At the r2SCAN+rVV10 level, monoclinic TlPbHgCl5 (thallium lead mercury chloride) (C2/c, monoclinic) shows an average atomic basin volume of thallium from Bader analysis of 32.9 Å³, an average atomic basin volume of lead from Bader analysis of 24.5 Å³, an average atomic basin volume of mercury from Bader analysis of 25.1 Å³ and an average atomic basin volume of chlorine from Bader analysis of 33.3 Å³.

According to DFT-r2SCAN, trigonal Sc7Zr2 intermetallic (P-31m, trigonal) has a net magnetization of 0.00 μB per atom.

According to DFT-r2SCAN, monoclinic copper(II) pyrovanadate (C2/c, monoclinic) has a band gap pressure coefficient of -64.6 meV/GPa, a calculated dE_g/d ln V of 1.12 eV, a calculated hydrostatic deformation potential of the lowest direct gap (dE/d ln V) of -0.07 eV, a logarithmic volume derivative of the magnetic moment of -0.15 and a bulk modulus of 17.4 GPa. Experiment gives Cu2V2O7 (C2/c) a bulk modulus of 53.9 GPa (single crystal, single-crystal X-ray diffraction in helium).

At the DFT-r2SCAN level, orthorhombic Mg5ZrZn6 intermetallic (Cmmm, orthorhombic) shows an average Bader charge of Mg of 1.54 e, an average Bader charge of Zr of 1.12 e and an average Bader charge of Zn of -1.47 e.

According to DFT-r2SCAN, tetragonal V5Mn4Ir intermetallic (P4/mmm, tetragonal) has a L* (CIELAB colour) of 76, a colour parameter a* of 2, a b* of 1 and a C* value in CIELAB color space of 2.

At the DFT-r2SCAN level, Sc3IrGa5 (Amm2) shows a L* (CIELAB colour) of 77, a colour parameter a* of 2, a b* of 0.00 and a C* value in CIELAB color space of 2.

At the DFT-r2SCAN level, Rb3AgPb2F9 (P-3m1) shows a distance between the nearest silver and fluorine atoms of 2.27 Å, a distance between the nearest lead and fluorine atoms of 2.33 Å and a distance between the nearest rubidium and fluorine atoms of 3.13 Å.

According to DFT-r2SCAN, orthorhombic Zr6Co5Ir intermetallic (Cmmm, orthorhombic) has a magnitude of the spin contribution to the zirconium magnetic moment in the presence of SOC of 0.15 Bohr magnetons, a magnitude of the spin contribution to the cobalt magnetic moment in the presence of SOC of 1.56 Bohr magnetons, a magnitude of the spin contribution to the iridium magnetic moment in the presence of SOC of 0.20 Bohr magnetons and a total spin moment (SOC included) of 5.75 μB per formula unit.